{"formula": "tetragonal SrC2", "sg": "I4/mmm", "xc": "DFT (PBE)", "volume [Å³ per atom]": 19.3, "experiment": "volume 19.09 Å³/atom (diffraction)"}
{"formula": "LiScO2", "sg": "P41212", "xc": "RPBE", "volume [Å³ per atom]": 13.8}
{"formula": "Mg₂ZnO₃", "sg": "No. 12", "case": "biaxial ε∥ = -0.75%, (001) plane", "xc": "rigid-ion Morse (force field)", "volume [Å³ per atom]": 9.3}
{"formula": "AgCu₂Al", "sg": "No. 44", "case": "-1.6% axial strain in the [001] direction", "xc": "DFT (PBEsol)", "volume [Å³ per atom]": 13.4}
{"formula": "ordered Li₃Cd₀.₅Zn₀.₅", "sg": "No. 166", "case": "biaxial ε∥ = -1.2%, (0001) plane", "xc": "TPSS", "volume [Å³ per atom]": 17.0}
{"formula": "In₄Se₃", "sg": "No. 58", "case": "biaxial ε∥ = +3.6%, (001) plane", "xc": "DFT (PBEsol)", "volume [Å³ per atom]": 28.3}
{"formula": "La2ScAlO6", "sg": "C2/m", "xc": "MACE-MPA-0 (machine-learned potential)", "volume [Å³ per atom]": 12.3}
{"formula": "Mn3Fe3Sn2", "sg": "P-6m2", "case": "+1.5% biaxial strain in the (0001) plane", "xc": "DFT (PBE)", "volume [Å³ per atom]": 14.2}
{"formula": "In₂CuO₄", "sg": "No. 139", "xc": "SevenNet-l3i5 (machine-learned potential)", "volume [Å³ per atom]": 11.9, "experiment": "volume 13.51 Å³/atom (diffraction)"}
{"formula": "GeSi₂O₆", "sg": "No. 5", "case": "biaxial ε∥ = +2%, (001) plane", "xc": "rigid-ion Morse (force field)", "volume [Å³ per atom]": 14.3}
{"formula": "Pt6TiSi2", "sg": "P-62m", "xc": "PET-OMAD-S (machine-learned potential)", "volume [Å³ per atom]": 14.7}
{"formula": "ordered Sc₀.₄In₀.₂Al₀.₄N", "sg": "No. 71", "xc": "DFT (r2SCAN)", "volume [Å³ per atom]": 10.6}
{"formula": "FeSi-type RuSi", "xc": "DFT (PBEsol)", "volume [Å³ per atom]": 12.9}
{"formula": "Hf₂VN₃", "sg": "No. 164", "case": "biaxial ε∥ = -1.2%, (112̄0) plane", "xc": "DFT (r2SCAN)", "volume [Å³ per atom]": 10.6}
{"formula": "AgInMo₂O₈", "sg": "No. 82", "case": "under an applied pressure of 20 GPa", "xc": "CHGNet 0.3.0 (machine-learned potential)", "volume [Å³ per atom]": 11.0}
{"formula": "Ca2TiSnO6", "sg": "P4/mmm", "case": "at 3 GPa", "xc": "PET-OMat-S (machine-learned potential)", "volume [Å³ per atom]": 12.4}
{"formula": "LiAgS", "sg": "No. 129", "xc": "MACE-MPA-0 (machine-learned potential)", "volume [Å³ per atom]": 16.5}
{"formula": "SnGe2N4", "sg": "P21/m", "xc": "DFT (r2SCAN)", "volume [Å³ per atom]": 13.7}
{"formula": "InGa₂N₃", "sg": "No. 44", "case": "under an applied pressure of 1 GPa", "xc": "DFT (PBEsol)", "volume [Å³ per atom]": 12.5}
{"formula": "WSe₃", "sg": "No. 130", "case": "biaxial ε∥ = -0.5%, (001) plane", "xc": "PBE+D3(BJ)", "volume [Å³ per atom]": 27.7}
{"formula": "MoW2N3", "sg": "I4/mmm", "xc": "DFT (r2SCAN)", "volume [Å³ per atom]": 10.3}
{"formula": "hexagonal diamond Sn", "sg": "No. 194", "case": "P63/mmc before relaxation", "xc": "DFT (PBEsol)", "volume [Å³ per atom]": 34.9, "experiment": "Sn (I41/amd): volume 27.05 Å³/atom (diffraction)"}
{"formula": "Si", "xc": "MS2", "volume [Å³ per atom]": 20.1, "experiment": "volume 20.02 Å³/atom (298 K, diffraction)"}
{"formula": "Li6LaYP4", "sg": "P2/m", "xc": "DFT (PBE)", "volume [Å³ per atom]": 16.9}
{"formula": "LuLaRu₆Si₄", "sg": "No. 191", "case": "under an applied pressure of 3 GPa", "xc": "DFT (PBE)", "volume [Å³ per atom]": 16.2}
{"formula": "Ni", "xc": "DFT-LDA", "volume [Å³ per atom]": 10.0, "experiment": "volume 10.94 Å³/atom (diffraction)"}
{"formula": "rocksalt GaN", "xc": "PBE+D3", "volume [Å³ per atom]": 9.7, "experiment": "GaN (P63mc): volume 11.52 Å³/atom (diffraction)"}
{"formula": "CdHgTe2", "sg": "P3m1", "case": "-3% uniaxial strain along [11-20]", "xc": "DFT-LDA", "volume [Å³ per atom]": 33.1}
{"formula": "GeScSbSe4", "sg": "I-4m2", "xc": "DFT (PBE)", "volume [Å³ per atom]": 25.3}
{"formula": "Ba3SrZr2O8", "sg": "Amm2", "xc": "rigid-ion Morse (force field)", "volume [Å³ per atom]": 16.8}
{"formula": "TaWS₂Se₂", "sg": "No. 156", "case": "biaxial ε∥ = +2.4%, (0001) plane", "xc": "r²SCAN+D3(BJ)", "volume [Å³ per atom]": 20.8}
{"formula": "Ta₃Al₅", "sg": "No. 47", "xc": "PET-OMAD-S (machine-learned potential)", "volume [Å³ per atom]": 16.0}